Computed values

formula, symmetry, case, functional, result, lab value
trigonal beryllium molybdate, "P3₁21, trigonal", -, DFT-r2SCAN, computed min. direct gap 4.55 eV, -
orthorhombic lutetium orthoaluminate, "Pnma, orthorhombic", (100) surface, r²SCAN+rVV10, surface energy σ 2.0 J m-2, -
Br|Ge1Si1|CN at −1.5% strain with 24×10¹² electrons per cm², -, -, "LDA (rigid bands)", electric-field-induced band gap shift 63 meV; V_gate 1.38 V; capacitive equivalent thickness 1.38 nm, -
ZrOI2, R3m, -, r²SCAN+rVV10, energy barrier for interlayer sliding 0.99 meV/Å^2; barrier height for layer gliding (at the higher-barrier gap where there are two) 0.99 meV/Å^2, -
Y3Ga5O12, Ia-3d, -, DFT-r2SCAN, theoretical density 5.79 g cm⁻³; energy above the convex hull of competing phases -49 meV/atom; crystal binding energy relative to isolated atoms 5.85 eV atom⁻¹, density = 5.799 g/cm³ (garnet)
Ba2ThC6, C2/c, compare: mixture, DFT-PBEsol, Eg (PBEsol) 0.00 eV, -
SrIF, P4/nmm, -, DFT-r2SCAN, ε∞ (r2SCAN) 3.23, -
orthorhombic aluminium tetraoxycarbide, "Cmc2₁, orthorhombic", -, DFT-r2SCAN, ΔEf -2.5 eV atom⁻¹, "formation enthalpy = -2303 kJ/mol, or -2.652 eV/atom (powder, 298.15 K, vapour pressure measurements)"
tetragonal Na₅GdMo₄O₁₆, "I4₁/a, tetragonal", -, DFT-r2SCAN, volume per atom 14 Å³ per atom, -
rhombohedral Ba₂YBiO₆, "R-3, rhombohedral", -, DFT-r2SCAN, theoretical density 7.00 g cm⁻³; energy above the convex hull of competing phases -92 meV/atom; crystal binding energy relative to isolated atoms 5.43 eV atom⁻¹, -
NiRh2Te6, P-31m, -, DFT-r2SCAN, volume per atom 24 Å³ per atom, -
inverse perovskite Ba3PbO, Pm-3m, -, DFT-PBE, ΔEf -1.4 eV atom⁻¹, -
tetragonal La₂RuSiAs, "P4/nmm, tetragonal", -, DFT-r2SCAN, theoretical density 6.27 g cm⁻³; energy above the convex hull of competing phases 21 meV/atom; crystal binding energy relative to isolated atoms 5.56 eV atom⁻¹; DOS(EF) 0.73 per eV per atom, -
orthorhombic LaPt, "Cmcm, orthorhombic", -, r²SCAN+rVV10, net magnetization 0.0 μB per atom, -
tetragonal Rb₂CaMgCl₆, "I4/m, tetragonal", "gap: HSE06, wavelength: 589, thickness: 500", "r²SCAN with independent particles and HSE06's gap, at long wavelengths", n(0) (IPA) 1.66; independent-particle birefringence Δn in the long-wavelength limit 0.003, -
α-aluminium oxide, -, -, DFT-r2SCAN, net magnetization 0.0 μB per atom, -